Simulation summary

HfSn4S4Se6 [P3m1], -1% biaxial strain in the (0001) plane
functional: LDA
volume: 22.9 A^3/atom

VNi3Se4 [P-43m]
functional: PET-OMat-S (machine-learned potential)
volume: 20.3 A^3/atom

AlB2-type titanium diboride
functional: SCAN
volume: 8.5 A^3/atom
experiment: volume 8.55 Å³/atom (diffraction)

Nb8Rh [I4/mmm]
functional: PBEsol
volume: 17.0 A^3/atom

chalcopyrite zinc silicon phosphide [I-42d, #122], (110) in-plane biaxial strain of -2.4%
functional: N12
volume: 17.8 A^3/atom

B4P3As [I-42m]
functional: GFN1-xTB (tight binding)
volume: 12.2 A^3/atom

CdGeNSr2 [P2_1/m, #11]
functional: PET-OMat-S (machine-learned potential)
volume: 25.7 A^3/atom

CrMoSb4 [Cm, #8]
functional: PBEsol
volume: 20.5 A^3/atom

Pb7SSe4Te2 [R-3m, #166]
functional: PBEsol
volume: 29.3 A^3/atom

Fe7Ni [Pmmm, #47]
functional: MACE-MPA-0 (machine-learned potential)
volume: 11.8 A^3/atom

O3ScSr [Pm-3m, #221]
functional: MACE-MPA-0 (machine-learned potential)
volume: 14.0 A^3/atom

Al4As2GaSb3 [I-4m2, #119], (001) in-plane biaxial strain of -1%
functional: r²SCAN
volume: 26.5 A^3/atom

AgBaLaS3 [Cmcm, #63]
functional: MACE-MPA-0 (machine-learned potential)
volume: 26.7 A^3/atom

C3H12AlN [R3m, #160], (11-20) in-plane biaxial strain of +1.2%
functional: PET-OMat-S+D3(BJ) (machine-learned potential)
volume: 9.6 A^3/atom

Ga2La [P6/mmm, #191], uniaxial [1-100] strain of +1%
functional: PET-OMat-S (machine-learned potential)
volume: 24.3 A^3/atom
experiment: unstrained Ga2La (P6/mmm): volume 23.79 Å³/atom (diffraction)

Nb8Mn [Fmmm], at 4 GPa
functional: r²SCAN
volume: 16.8 A^3/atom